Computed values

1. rhombohedral InMg2SbO6 [R3]: r2SCAN meta-GGA V/N 11.2 Å3/atom
2. Zr6CrSb2 [P-62m]: r2SCAN meta-GGA V/N 21.5 Å3/atom
3. trigonal Ga2Zn2YCa [P-3m1], ε_biax = -1% in the (0001) plane: DFT (PBEsol) V/N 20.0 Å3/atom
4. monoclinic C4H4O2 [P21], at a pressure of 1 GPa: rVV10 V/N 9.2 Å3/atom [measured: C4H4O2 (P21) at ambient pressure: volume 10.73 Å³/atom (262 K, diffraction)]
5. orthorhombic CoMnV6 [Cmmm], at a pressure of 10 GPa: MACE-MPA-0 (machine-learned potential) V/N 12.1 Å3/atom
6. cubic SnNb [Pm-3m]: PET-OMat-S (machine-learned potential) V/N 20.0 Å3/atom
7. tetragonal Ag4Ni2PtCo [I4mm]: HSE06 hybrid DFT (remark: doubtful) V/N 15.4 Å3/atom
8. tetragonal InPd2Hf [P4/mmm]: optB88-vdW V/N 18.6 Å3/atom
9. tetragonal Al3Zr5 [I4/mcm]: PET-OMat-S (machine-learned potential) V/N 20.7 Å3/atom
10. Nb6FeBi2 [P-62m]: r2SCAN-L V/N 19.1 Å3/atom
11. triclinic Zn3Mg2Te2O3 [P1]: r2SCAN+D3(BJ)-ATM V/N 17.1 Å3/atom
12. rhombohedral Zn3HgPb3S7 [R3m]: HSE06 hybrid DFT V/N 26.6 Å3/atom
13. tetragonal OsU2C2 [I4/mmm]: r2SCAN meta-GGA (remark: doubtful) V/N 15.0 Å3/atom
14. tetragonal In4LuLa3 [P4/mmm]: PET-OMat-S (machine-learned potential) V/N 29.6 Å3/atom
15. hexagonal Co3N: r2SCAN meta-GGA (remark: doubtful) V/N 9.5 Å3/atom
16. tetragonal Al5NiPtRu3 [P4mm]: DFT (PBEsol) V/N 13.1 Å3/atom